First-principles data

According to DFT (PBE), CsBa2AsCl2 (space group P-6m2) (+2.25% uniaxial strain along [11-20]) has a volume of 40.0 Å³/atom.

At the SevenNet-l3i5+D3(BJ) (machine-learned potential) level, ordered PbHf0.5Zr0.5O3 (space group P4mm) (-0.8% biaxial strain in the (110) plane) shows a volume of 14.4 Å³/atom.

At the DFT (PBE) level, B2 MnAu shows a volume of 16.4 Å³/atom.

At the SevenNet-0 (machine-learned potential) level, NiZnNI (space group R3m) shows a volume of 15.7 Å³/atom.

At the DFT (PBE) level, ordered Zn2Ge0.5Si0.5O4 (space group P3m1) shows a volume of 11.3 Å³/atom.

According to PET-MAD-S 1.6 (machine-learned potential), dipotassium oxide (space group Fm-3m) has a volume of 21.5 Å³/atom. In experiments on it, the volume is 22.22 Å³/atom (diffraction).

According to PET-OMat-S+D3(BJ) (machine-learned potential), HgFeAl4Se8 (space group F-43m) has a volume of 21.8 Å³/atom.

At the PET-OMat-S (machine-learned potential) level, MoCoAl10 (space group R-3) shows a volume of 15.1 Å³/atom.